| compound | symmetry | functional | remark | result | experimental value |
|---|---|---|---|---|---|
| Sb2Se3 (antimony(III) selenide) | Pnma | PBE+D3(BJ) | - | volume 26 Å3/atom | volume = 26.92 Å³/atom (diffraction) |
| AlCl3 (aluminum trichloride) | C2/m | PET-OMat-S+D3(BJ) (machine-learned potential) | - | volume 22 Å3/atom | volume = 22.09 Å³/atom (diffraction) |
| ordered Mg0.5Zn0.5Se | P-4m2 | mBJ | - | mh* (harmonic average over directions) 0.545 mₑ | - |
| PtNi3 | Cmmm | r2SCAN | doubtful | net spin moment 0.6 μ_B/atom | Ni0.75Pt0.25 (alloy): saturation moment per atom = 0.44 μB |